DFT results

CsCN₅O₂ [Cc], in the unit cell of RbCN₅O₂ / evGW0@PBEsol / computed minimum direct band gap 6.752 eV
MgPb₃S₃Se [R3m] / TASK / computed minimum direct band gap 1.866 eV
2H-WS₂, +1.2% [11̄00]/[0001] shear strain / HSE06+D3 / computed minimum direct band gap 2.358 eV / strain energy 0.089 meV atom⁻¹ / shear stress component 0.138 GPa; vs observed: WS2 (P63/mmc): smallest direct gap 1.97 eV (roughly, as the A exciton's energy, at an unstated temperature, by spectroscopic ellipsometry, on exfoliated multilayer flakes)
MgZnS₂ [P4̄m2], (001) biaxial strain, ε = +0.75% / evGW0@PBEsol / computed minimum direct band gap 4.182 eV